First-principles data

PET-OMat-S (machine-learned potential) run on MgCd2HgTe4 (Pm, monoclinic) finished: volume per atom = 36.0 Å3/atom
GGA-PBEsol run on Y2CoPtB (P4/mmm, tetragonal) finished: volume per atom = 17.9 Å3/atom
PET-OMAD-S (machine-learned potential) run on AlGa3S6 (P1) finished: volume per atom = 21.3 Å3/atom
r2SCAN meta-GGA run on KNa2As (Immm) finished: volume per atom = 24.7 Å3/atom
r2SCAN meta-GGA run on ordered Sn0.125Ge0.25Si0.625 (P3m1, trigonal) finished: volume per atom = 22.3 Å3/atom
r2SCAN+D3(BJ) run on gold difluoride (Cmce, orthorhombic) finished: volume per atom = 15.2 Å3/atom
MACE-MPA-0+D3(BJ) (machine-learned potential) run on Ba3Lu4O9 (R3, rhombohedral) finished: volume per atom = 16.1 Å3/atom; vs measured: volume 16.24 Å³/atom (diffraction)
PET-OMAD-S (machine-learned potential) run on TaTiN2 (P-62m) finished: volume per atom = 10.1 Å3/atom
revTPSS run on Ti3Ga (Pm-3m) finished: volume per atom = 15.6 Å3/atom; vs measured: Ti3Ga (P63/mmc): volume 16.54 Å³/atom (diffraction)
GGA-PBEsol run on ZrSn3O8 (Pmmm, orthorhombic) finished: volume per atom = 12.3 Å3/atom
GGA-PBEsol run on B19 WIr (Pmma, orthorhombic), under biaxial strain of +0.8% in the (001) plane finished: volume per atom = 14.9 Å3/atom; vs measured: unstrained WIr (Pmma): volume 14.78 Å³/atom (diffraction)
vdW-DF-cx run on CuZrP2 (P4/nmm, tetragonal) finished: volume per atom = 14.8 Å3/atom
GGA-PBEsol run on RbBaAs (P63/mmc) finished: volume per atom = 33.4 Å3/atom
Stillinger-Weber (force field) run on cubic mercuric telluride (F-43m, cubic), under biaxial strain of +1.2% in the (001) plane finished: volume per atom = 34.0 Å3/atom; vs measured: unstrained HgTe (F-43m): volume 34.01 Å³/atom (diffraction)
DFT-LDA run on Cs3RbAu2AsP (Pm, monoclinic) finished: volume per atom = 31.7 Å3/atom
GGA-PBEsol run on Ge5Si (Imm2, orthorhombic) finished: volume per atom = 22.3 Å3/atom